{"compound": "NbPtNi", "space_group": "No. 44", "method": "DFT-LDA", "frequency of the lowest Γ-point optical mode (negative values denote imaginary frequencies) [1/cm]": 143.6}
{"compound": "InGa₄P₄Sb", "space_group": "No. 160", "system": "+1% uniaxial strain along [0001]", "method": "r²SCAN", "atomic volume [Å^3/atom]": 23.1}
{"compound": "ZrMoN₂", "space_group": "No. 187", "system": "+0.5% biaxial strain in the (0001) plane", "method": "GGA-PBEsol", "atomic volume [Å^3/atom]": 10.9}
{"compound": "Pb2TiSnO6", "space_group": "R3m", "system": "on the lattice of Pb2ZrSnO6", "method": "PBEsol+U", "remark": "doubtful", "hole effective mass (harmonic mean over directions) [m_e]": 1.720}
{"compound": "Ga2AlNAs2", "space_group": "I-4m2", "method": "PET-OMAD-S (machine-learned potential)", "second-order elastic constant C44 [GPa]": 54.25, "polycrystalline Poisson's ratio ν (Hill average)": 0.296, "empirically estimated Vickers hardness [GPa]": 6.302, "polycrystalline P-wave velocity [km s⁻¹]": 5.385, "transverse wave speed cT in a polycrystalline solid [km s⁻¹]": 2.897, "Debye temperature (elastic) [K]": 364.9}
{"compound": "zinc-blende ZnS", "space_group": "F-43m", "system": "+3% biaxial strain in the (001) plane, other dimensions held", "method": "GGA-PBE", "energy difference ΔE with respect to the unstrained lattice [meV per atom]": 16.57, "mean in-plane stress σ∥ (positive = tensile) [GPa]": 4.075}
{"compound": "tungsten triselenide (WSe₃)", "space_group": "No. 130", "method": "optB88-vdW", "atomic volume [Å^3/atom]": 29.7}
{"compound": "YPtGa3", "space_group": "I-4m2", "method": "GGA-PBE", "E_form [eV atom⁻¹]": -0.69}
{"compound": "Ba₂PTaO₆", "space_group": "No. 225", "method": "GGA-PBE", "calculated energy gap [eV]": 1.99}
{"compound": "LiMg₁₄BiO₁₆", "space_group": "No. 123", "system": "-2% biaxial strain in the (001) plane", "method": "PET-OMat-S (machine-learned potential)", "energy difference ΔE with respect to the unstrained lattice [meV per atom]": 7.607, "mean in-plane stress σ∥ (positive = tensile) [GPa]": -6.233}
{"compound": "CdSiN2", "space_group": "P-6m2", "method": "DFT-LDA", "density of electronic states g(E) within roughly 0.2 eV on either side of the Fermi level [states/eV per atom]": 0.373, "average Fermi velocity [10⁵ m/s]": 4.323}
{"compound": "SnSiO₄", "space_group": "No. 65", "system": "+0.8% uniaxial strain along [100]", "method": "r²SCAN", "atomic volume [Å^3/atom]": 9.9}
{"compound": "Hf₃Nb₃CN₅", "space_group": "No. 156", "method": "PET-OMat-S (machine-learned potential)", "second-order elastic constant C44 [GPa]": 169.4, "polycrystalline Poisson's ratio ν (Hill average)": 0.283, "polycrystalline P-wave velocity [km s⁻¹]": 6.378, "transverse wave speed cT in a polycrystalline solid [km s⁻¹]": 3.508, "Debye temperature (elastic) [K]": 516.2}
{"compound": "HfSnO₄", "space_group": "No. 51", "system": "-1.5% biaxial strain in the (100) plane", "method": "r²SCAN", "hole effective mass (harmonic mean over directions) [m_e]": 3.911, "energy difference ΔE with respect to the unstrained lattice [meV per atom]": 6.640, "mean in-plane stress σ∥ (positive = tensile) [GPa]": -3.557}
{"compound": "Cd₃Hg₃Zn₂Se₈", "space_group": "No. 35", "system": "+0.8% biaxial strain in the (001) plane", "method": "r²SCAN", "frequency of the lowest Γ-point optical mode (negative values denote imaginary frequencies) [1/cm]": 18.66}
{"compound": "HfTi₂NiSi₄", "space_group": "No. 6", "system": "+0.75% biaxial strain in the (100) plane", "method": "DFT-LDA", "density of electronic states g(E) within roughly 0.2 eV on either side of the Fermi level [states/eV per atom]": 0.585}
{"compound": "LaScAl₂O₆", "space_group": "No. 44", "method": "MACE-MPA-0 (machine-learned potential)", "frequency of the lowest Γ-point optical mode (negative values denote imaginary frequencies) [1/cm]": -117.0}
{"compound": "ditantalum pentoxide (Ta₂O₅)", "space_group": "No. 12", "system": "started as C2/m", "method": "DFT-LDA", "shortest interatomic distance involving Ta [angstrom]": 1.891}
{"compound": "Sc₃V₃N₈", "space_group": "No. 174", "method": "PET-OMat-S (machine-learned potential)", "E_form [eV atom⁻¹]": -1.07}
{"compound": "CdHgSeTe", "space_group": "No. 160", "system": "+0.5% uniaxial strain along [0001]", "method": "GGA-PBEsol", "⟨ε⊥⟩ [%]": -0.152}
{"compound": "NaPSeTe", "space_group": "R3m", "method": "GGA-PBEsol", "effective mass of electrons [m_e]": 0.13}
{"compound": "CuAlGeSe₄", "space_group": "No. 82", "system": "+2% biaxial strain in the (100) plane", "method": "rev-vdW-DF2", "calculated direct gap Eg,dir [eV]": 0.863}
{"compound": "GeSi₃", "space_group": "No. 10", "system": "+1% uniaxial strain along [100]", "method": "Tersoff (force field)", "remark": "without LO-TO splitting", "highest Γ-point phonon frequency [1/cm]": 524, "experiment": "Si0.75Ge0.25 (diamond-type random alloy, Fd-3m): highest zone-centre phonon = 502 cm⁻¹ (film, 300 K, Raman scattering)"}
{"compound": "Y₂CuO₄", "space_group": "No. 139", "method": "GGA-PBE", "remark": "doubtful", "density of electronic states g(E) within roughly 0.2 eV on either side of the Fermi level [states/eV per atom]": 0.101}
{"compound": "CdZn₂Se₃", "space_group": "No. 156", "system": "+0.5% uniaxial strain along [11-20]", "method": "GLLB-SC", "calculated energy gap [eV]": 1.64}
{"compound": "octalithium plumbate (Li₈PbO₆)", "space_group": "No. 148", "system": "-1.6% uniaxial strain along [0001]", "method": "r²SCAN", "effective mass of electrons [m_e]": 0.73}
{"compound": "TaW₄", "space_group": "No. 12", "system": "-1.2% biaxial strain in the (001) plane", "method": "GGA-PBEsol", "longest Ta–neighbour distance in the first coordination sphere [angstrom]": 2.784, "relative change in the (001) interplanar spacing [%]": 1.097}
{"compound": "LaSb₂FeO₆", "space_group": "No. 146", "system": "at 7.5 GPa", "method": "revPBE", "magnetic moment [μB/atom]": 0.50}
{"compound": "Ti₂CoCu", "space_group": "No. 6", "system": "on the lattice of Zr2CoCu", "method": "TPSS", "density of electronic states g(E) within roughly 0.2 eV on either side of the Fermi level [states/eV per atom]": 1.109, "average Fermi velocity [10⁵ m/s]": 1.796}
{"compound": "Al₄NPAs₂", "space_group": "No. 82", "method": "r²SCAN", "density [g cm⁻³]": 3.434, "average nearest-neighbour interatomic distance [angstrom]": 2.125, "a-axis length [angstrom]": 5.305, "unit-cell edge length c [angstrom]": 10.40, "average Al-site bond length (first coordination sphere) [angstrom]": 1.952}
{"compound": "InGaAl₄N₆", "space_group": "No. 156", "method": "PET-OMat-S (machine-learned potential)", "frequency of the lowest Γ-point optical mode (negative values denote imaginary frequencies) [1/cm]": 74.03}
{"compound": "ThTc₂Si₂", "space_group": "No. 139", "system": "+0.8% biaxial strain in the (001) plane", "method": "SevenNet-l3i5 (machine-learned potential)", "remark": "without LO-TO splitting", "highest Γ-point phonon frequency [1/cm]": 338}